Simulation summary

cubic BAs, ε_biax = -1.5% in the (001) plane | GGA-PBEsol | calculated electronic band gap 0.88 eV; vs measured: unstrained BAs (zincblende, F-43m): band gap = 1.82 eV
diamond (C) | GGA-PBE | cell volume per atom 5.7 Å³/atom; vs measured: volume = 5.67 Å³/atom (313 K, diffraction)
hexagonal close-packed Os | GGA-PBEsol | elastic stiffness constant C13 248.9 GPa | elastic stiffness constant C33 894.2 GPa | elastic stiffness constant C44 273.0 GPa | Poisson's ratio (Voigt–Reuss–Hill average) 0.239 | aggregate compressional wave velocity V_P 6.001 km/s | transverse wave speed c_T in a polycrystalline solid 3.514 km/s; vs measured: C13 = 217.8 GPa (single crystal, 300 K), C33 = 819.9 GPa (single crystal, 300 K), C44 = 270 GPa (single crystal), Poisson's ratio = 0.25 (hexagonal, 293 K), longitudinal speed of sound = 5750 m/s (polycrystal, 293 K), transverse speed of sound = 3340 m/s (hcp)
B3 ZnO | PET-OMAD-S+D3(BJ) (machine-learned potential) | energy relative to wurtzite 5.42 meV atom⁻¹
tetragonal ordered W₀.₂₅Mo₀.₇₅ in P4/mmm, tetragonal | r²SCAN | ab-plane electron-phonon resistivity at 300 K 6.302 μΩ-cm | phonon-limited resistivity along the c axis at 300 K 6.687 μΩ-cm | total EPC strength λ 0.370 | electron mean free path λ (300 K) 13.13 nm
cubic ordered CdTe₀.₂₅Se₀.₇₅ in P4̄3m, cubic | PET-OMAD-S (machine-learned potential) | cell volume per atom 29.6 Å³/atom
tetragonal Ru₂LaSi₂ in I4/mmm, tetragonal | GGA-PBE | N(E) within ~0.2 eV of E_F 0.464 states/eV per atom
rock-salt CdO | TPSS | N(E) within ~0.2 eV of E_F 0.042 states/eV per atom
Sr4TeS3 in Pm-3m | DFT-LDA | bulk modulus K 51 GPa
CsCl-type CsBr in Pm3̄m, cubic, pressurized to 8 GPa | GGA-PBE | calculated smallest valence-to-conduction band gap at the same k-point 4.282 eV; vs measured: CsBr (Pm-3m) at ambient pressure: band gap = 7.3 eV
monoclinic SiO₂ in Cc, monoclinic | HSE06@PBE | calculated electronic band gap 7.53 eV; vs measured: SiO2 (phase not stated): band gap = 8.95 eV
SrZn5 in P6/mmm, on the lattice of SrAg5 | GGA-PBE | N(E) within ~0.2 eV of E_F 0.465 states/eV per atom
tetragonal BeLiP in P4/nmm, tetragonal | PET-OMat-S (machine-learned potential) | cell volume per atom 13.0 Å³/atom; vs measured: volume = 13.15 Å³/atom (diffraction)
cubic Pb₃Sr in Pm3̄m, cubic | GGA-PBEsol | max. Γ phonon freq. (computed cell) 129.1 cm^-1 | ΔE_mix vs. Fm3̄m Sr and Fm3̄m Pb -383.2 meV atom⁻¹
rock-salt TiC in Fm-3m | optB88-vdW | cell volume per atom 10.1 Å³/atom; vs measured: volume = 10.13 Å³/atom (diffraction)
tetragonal TiZrVN₃ in I4mm, tetragonal | RPBE | N(E) within ~0.2 eV of E_F 0.547 states/eV per atom